C4H12F4O2Se2Sn2 in P-1, No. 2, 1.5 GPa / rVV10 / average volume per atom 11.0 Å3/atom
C6H14Te5 in C2, No. 5, 3 GPa / rVV10 / average volume per atom 12.4 Å3/atom
C2H6Br5SeTa in Cmc2_1, No. 36, ε_biax = -0.8% in the (100) plane / PET-OMAD-S+D3(BJ) (machine-learned potential) / average volume per atom 17.8 Å3/atom
C28H16S2 in P21/c / rVV10 / average volume per atom 9.9 Å3/atom [experiment: volume = 10.14 Å³/atom (113 K, diffraction)]
rock salt TiC / DFT (r2SCAN) / average volume per atom 10.2 Å3/atom [experiment: volume = 10.13 Å³/atom (diffraction)]
S8 Sn1 V2 W1 in P2/m, No. 10 / HSE06+D3(BJ) (remark: doubtful: the cell isn't fully relaxed) / average volume per atom 18.4 Å3/atom
Ti4NiAg in P4/mmm, -2% biaxial strain in the (110) plane / DFT (r2SCAN) / average volume per atom 15.5 Å3/atom
B3 Ga2 N3 P2 in I-4m2, No. 119 / SevenNet-l3i5 (machine-learned potential) / average volume per atom 9.9 Å3/atom
In1 Ir7 in Fm-3m, No. 225 / SG4 / average volume per atom 14.6 Å3/atom
chalcopyrite CdSiAs2 / hybrid DFT (HSE06) / average volume per atom 23.9 Å3/atom
FePd in Pm-3m / SevenNet-l3i5 (machine-learned potential) (remark: not the ground state) / average volume per atom 14.5 Å3/atom
Hf1 In5 Ru1 in P4/mmm, No. 123 / r2SCAN+rVV10 / average volume per atom 21.2 Å3/atom
As2 Ba1 F8 in C2/m, No. 12 / vdW-DF-cx / average volume per atom 15.1 Å3/atom
coesite (SiO2) in C2/c, No. 15 / Vashishta (force field) / average volume per atom 11.8 Å3/atom [experiment: volume = 11.39 Å³/atom (diffraction)]
CsNa2SbSe4 in I-42m, +0.8% uniaxial strain along [100] / DFT (PBEsol) / average volume per atom 33.0 Å3/atom
InGa4AlP6 in Pmm2, +2% uniaxial strain along [001] / DFT (r2SCAN) / average volume per atom 21.3 Å3/atom
Hf3 Ir2 Nb3 in Pmm2, No. 25 / PET-OMat-S (machine-learned potential) / average volume per atom 18.3 Å3/atom
Cs2 Te3 in Cmc2_1, No. 36, -1% axial strain in the [100] direction / DFT (PBEsol) / average volume per atom 42.4 Å3/atom
Co3 Sn1 Zn2 in P-3m1, No. 164 / rMS-RPBEl / average volume per atom 12.6 Å3/atom
C2 Sc3 Y3 in C2/m, No. 12, C2/m ordered phase, 50% dissimilar pairs / SevenNet-l3i5 (machine-learned potential) / average volume per atom 22.6 Å3/atom
Co1 In2 in Fddd, No. 70, 2.5 GPa / PET-OMat-S (machine-learned potential) / average volume per atom 18.1 Å3/atom [experiment: Co1 In2 (Fddd) at ambient pressure: volume = 18.46 Å³/atom (diffraction)]
Pd1 Te1 in F-43m, No. 216 / rSCAN / average volume per atom 27.0 Å3/atom [experiment: Pd1 Te1 (P63/mmc): volume = 21.17 Å³/atom (diffraction)]
Mg2 Rh2 Sn1 in P-3m1, No. 164 / DFT (PBEsol) / average volume per atom 18.2 Å3/atom
Ge1 Sn2 Te3 in Immm, No. 71 / DFT (r2SCAN) / average volume per atom 30.4 Å3/atom